Calculated properties

PBE+D3 run on rubidium lithium oxide (RbLi₃O₂) (P3̄m1) finished: calculated energy band gap = 1.88 eV
PW91 run on cassiterite (tin dioxide) finished: volume = 12.5 A^3/atom; vs experiment: volume 11.91 Å³/atom (diffraction)
DFT (PBEsol) run on calcium cadmium fluoride (CaCdF₄) (P4/mmm), +1.6% (100) biaxial strain finished: calculated E_g^dir = 4.199 eV
mBJ run on potassium lanthanum zirconium oxide (KLaZr₂O₆) (Amm2) finished: calculated energy band gap = 3.74 eV
DFT (PBE) run on lithium antimonide (Li₅Sb) (R32) (remark: without LO-TO splitting) finished: top zone-centre optical mode = 372 1/cm
PET-MAD-S 1.6+D3(BJ) (machine-learned potential) run on wurtzite cadmium sulfide (P6₃mc), +1.2% (0001) biaxial strain finished: ΔE vs. the undeformed cell = 1.963 meV atom⁻¹, mean in-plane normal stress in the tension-positive convention = 1.048 GPa
MACE-MPA-0 (machine-learned potential) run on magnesium zinc oxide (MgZnO₂) (P3m1), at 10 gigapascals finished: volume = 11.5 A^3/atom
SCAN run on intermetallic TaNbW₂ (C2/m), C2/m site ordering, fraction of unlike pairs = 44% (remark: doubtful: it includes the strain energy of another functional's geometry) finished: formation energy per atom = -0.04 eV per atom
r2SCAN meta-GGA run on chromium manganese vanadium oxide (CrMnV₂O₇) (C2) finished: electronic DOS in a window of about ±0.4 eV centered on the Fermi energy = 0.208 states/eV per atom, spin polarisation in the vicinity of the Fermi level = 99.88 %, largest local spin magnetic moment μ_spin = 4.283 μ_B
DFT (PBE) run on HfZrSi2O8 (P2) finished: volume = 11.4 A^3/atom
PET-OMat-S (machine-learned potential) run on cobalt palladium silicide (CoPd₃Si₄) (Pm) (remark: without LO-TO splitting) finished: top zone-centre optical mode = 399 1/cm
DFT (PBE) run on InSc2AlN4 (P3m1) finished: crystal density = 4.284 g/cm^3, mean nearest-neighbor separation = 2.038 Å, unit-cell edge length a = 3.446 Å, c = 10.85 Å, Sc-site bond length averaged over the 4 nearest neighbours = 2.094 Å